DFT results

| crystal | space group | functional | volume per atom [Å³/atom] | measured |
|---|---|---|---|---|
| Sr6CaZr(BO3)6 | R-3, #148 | HSE06 hybrid DFT | 13.1 | - |
| NbMoSe4 | Cm, #8 | optB86b-vdW | 20.9 | - |
| Nd3AlO6 | Cmc2_1, #36 | HSE06+D3 | 14.3 | - |
| BiMg2O2(PO4) | Cmcm | r2SCAN meta-GGA | 12.3 | BiMg2O2(PO4) (Pnma): volume 12.25 Å³/atom (diffraction) |
| Ca2Mg2As2O | C2/m, #12 | r2SCAN meta-GGA | 20.1 | - |
| Ca3Al2P4 | C2/c, #15 | r2SCAN meta-GGA | 22.3 | - |
| Mg3MnSe4 | P-43m, #215 | r2SCAN+rVV10 | 25.8 | - |
| Ti5Se8 | C2/m, #12 | r2SCAN+rVV10 | 20.6 | - |
| BaGeWO6 | P312 | r2SCAN meta-GGA | 14.6 | - |
| NbRu5 | Cmmm, #65 | r2SCAN meta-GGA | 14.3 | - |
| Y4SiTe3 | Cmmm | r2SCAN meta-GGA | 28.5 | - |
| Sc3MoO6 | R-3, #148 | r2SCAN+U | 12.1 | - |